GGA-PBE run on cesium hexafluorogermanate [Fm-3m, cubic] finished: static permittivity = 6
GGA-PBEsol run on BaFe2P2 [I4/mmm, tetragonal], -1% equibiaxial strain in (100) finished: density of states within about 0.2 eV of the Fermi level = 0.503 states/eV per atom, energy relative to the unstrained cell = 2.087 meV/atom, mean in-plane stress, positive in tension = -1.874 GPa
HSE run on sylvite (potassium chloride), under an applied pressure of 2 GPa finished: computed band gap = 6.8 eV [expt.: KCl (NaCl structure, Fm-3m) at ambient pressure: band gap 8.48 eV]
GGA-PBE run on PbSrZr2O6 [P4/mmm], at 3 GPa finished: volume = 14 Å³ per atom
GGA-PBE run on SrPbTi2O6 [I-42m, tetragonal], +1% equibiaxial strain in (001) (remark: doubtful) finished: hole mass (harmonic mean over directions) = 1.504 m_e
GGA-PBEsol run on LaLuTaNbO8 [P2, monoclinic], -1% equibiaxial strain in (010) finished: computed smallest direct gap = 3.660 eV
r²SCAN run on Li [Im-3m] finished: volume = 21 Å³ per atom [expt.: volume 21.61 Å³/atom (293 K, diffraction)]
GGA-PBE run on TiSSe [C2/m, monoclinic] finished: density of states at the Fermi level = 0.206 states/eV per atom
r2SCAN+D3(BJ)-ATM run on Ti3Mo3C2N4 [P-3m1] finished: volume = 10 Å³ per atom
DFT-LDA run on GaAl2As3 [Imm2, orthorhombic] finished: volume = 23 Å³ per atom
LAK run on BaAl2SnO6 [P4/mmm], at 1.5 GPa (remark: doubtful) finished: density of states within about 0.2 eV of the Fermi level = 0.046 states/eV per atom
GGA-PBE run on wurtzite ZnS [P63mc], -2% biaxial strain in the (0001) plane finished: static permittivity = 9 [expt.: unstrained ZnS (phase not stated): static permittivity 8.3 (bulk value)]
GGA-PBEsol run on Na3BaLuSe4 [P-43m, cubic], ε_[001] = +1.5%, uniaxial finished: volume = 33 Å³ per atom
PET-OMat-S (machine-learned potential) run on cobalt [Fm-3m, cubic] finished: elastic Debye temperature = 491.0 K [expt.: Debye temperature 410 K (cubic)]
PET-OMat-S+D3(BJ) (machine-learned potential) run on Sn2SiGe7C10 [C2, monoclinic] finished: volume = 13 Å³ per atom
DFT-LDA run on CoNiB2 [Amm2, orthorhombic] finished: density of states within about 0.2 eV of the Fermi level = 0.512 states/eV per atom, mean Fermi velocity = 3.385 10⁵ m/s